First-principles data

Q: What does DFT (r2SCAN) give for Bi2Mn4O9 (Pbam)?
A: The largest spin moment on one atom is 4.050 μB.

Q: What does hybrid DFT (HSE06) give for CrF4In2 (I4/mmm)?
A: The largest spin moment on one atom is 2.936 μB.

Q: What does hybrid DFT (HSE06) give for La2TiGaO6 (P4/mmm) (at 5 GPa)?
A: The largest spin moment on one atom is 0.492 μB.

Q: What does DFT (PBE) give for Co3Pd3Sc2 (P6_3/mmc)?
A: The largest spin moment on one atom is 1.500 μB.

Q: What does DFT (PBEsol) give for FeSbSe3 (R3)?
A: The largest spin moment on one atom is 2.660 μB.

Q: What does DFT (PBEsol) give for a free-standing 2D crystal of vanadium ditelluride (fixed MoTe2 cell)?
A: The largest spin moment on one atom is 0.821 μB.

Q: What does DFT (PBE) give for LaNaO6Ru2 (I-42m) ((001)-plane biaxial strain: -1.6%)?
A: The largest spin moment on one atom is 1.042 μB, the energy relative to the unstrained cell is 5.812 meV/atom and the mean in-plane stress, positive in tension is -4.795 GPa.

Measurements on Br3CsV (P63/mmc) find an ordered moment of 1.87 μB (CsNiCl3 type, for V, neutron diffraction).
Task: estimate the RPBE result for Br3CsV (P6_3/mmc) (remark: not the ground state).
Answer: largest spin moment on one atom 2.499 μB

Task: estimate the rSCAN result for MoSe4V (P-6m2) ((0001)-plane biaxial strain: -2.25%).
Answer: largest spin moment on one atom 1.076 μB

Measurements on unstrained NiF2 (rutile, P42/mnm) find an ordered moment of 2 μB (for Ni).
Q: What does DFT (PBE) give for rutile nickel(II) fluoride ((001)-plane biaxial strain: -1.6%)?
A: The largest spin moment on one atom is 1.639 μB.

Task: estimate the DFT (PBE) result for Al2BiO6Ti (R3) (fixed TiBiFe2O6 cell).
Answer: largest spin moment on one atom 0.669 μB

Task: estimate the DFT (PBE) result for nickel chromate (Cmcm) (+1% uniaxial strain parallel to [100]).
Answer: largest spin moment on one atom 1.484 μB

Q: What does DFT (PBE) give for Ho2O2Te (P-3m1) (on the lattice of Ho2O2Se)?
A: The largest spin moment on one atom is 3.764 μB.

Q: What does PBE+U give for Cr4Mn7NiO16 (C222)?
A: The largest spin moment on one atom is 4.580 μB.

Q: What does DFT (PBEsol) give for CCoTS (Fmm2)?
A: The largest spin moment on one atom is 1.851 μB.

Task: estimate the PBE+U result for Ba3CaO12V4 (Pmmm).
Answer: largest spin moment on one atom 1.200 μB

Q: What does PBE+U give for Gd2Mg9Os4Zn8 (I-42m)?
A: The largest spin moment on one atom is 6.970 μB.

Experiment gives unstrained MnO2 (P42/mnm) an ordered moment of 2.34 μB (for Mn).
Task: estimate the DFT (r2SCAN) result for manganese dioxide (P4_2nm) ((001)-plane biaxial strain: +1.5%).
Answer: largest spin moment on one atom 2.705 μB, energy relative to the unstrained cell 5.072 meV/atom and mean in-plane stress, positive in tension 6.195 GPa

Q: What does PBE+U give for Fe4SbB3O10 (Cm)?
A: The largest spin moment on one atom is 3.760 μB.

Experimentally, unstrained MnTe (NiAs type, P63/mmc) has an ordered moment of 5 μB (for Mn).
Q: What does hybrid DFT (HSE06) give for manganese(II) telluride (Cmcm) ((001)-plane biaxial strain: +4.5%)?
A: The largest spin moment on one atom is 4.368 μB.

Q: What does PBE+U give for LiAg2FeF6 (P21/c)?
A: The largest spin moment on one atom is 4.420 μB.

Q: What does DFT (r2SCAN) give for ThCo2Ge2 (P4/nmm) (spins alternating (100) planes) (remark: doubtful)?
A: The largest spin moment on one atom is 1.166 μB.

Q: What does DFT (PBEsol) give for Ag5EuKPd5 (Cmm2)?
A: The largest spin moment on one atom is 6.485 μB.

Task: estimate the DFT (r2SCAN) result for BaO12Rb2V4 (P4/mmm).
Answer: largest spin moment on one atom 0.000 μB

Q: What does LAK give for manganese silicon nitride (Pna2_1) (+1% biaxial strain parallel to (010), zero out-of-plane strain)?
A: The largest spin moment on one atom is 4.312 μB.

Task: estimate the revPBE result for a free-standing 2D crystal of nickel thiophosphate (remark: not the ground state).
Answer: largest spin moment on one atom 1.281 μB

Task: estimate the PBE0 result for BiMn2O6Sc (R3) (+3.6% uniaxial strain parallel to [0001]).
Answer: largest spin moment on one atom 4.337 μB

Task: estimate the DFT (PBE) result for Cu2Rh (I4/mmm) (remark: doubtful).
Answer: largest spin moment on one atom 0.211 μB

Task: estimate the DFT (r2SCAN) result for NbO8TiV2 (Cmmm) (remark: doubtful: differences from other cells or methods may come from unequal k-meshes, smearings or other settings).
Answer: largest spin moment on one atom 1.142 μB

Task: estimate the r2SCAN+rVV10 result for FeInO3 (R32) (at 4 GPa).
Answer: largest spin moment on one atom 3.806 μB

Q: What does hybrid DFT (HSE06) give for Ba2CrMnO6 (P4/mmm) (remark: not the ground state)?
A: The largest spin moment on one atom is 2.853 μB.

Task: estimate the DFT (PBEsol) result for Na5CoSO2 (P4/mmm).
Answer: largest spin moment on one atom 1.830 μB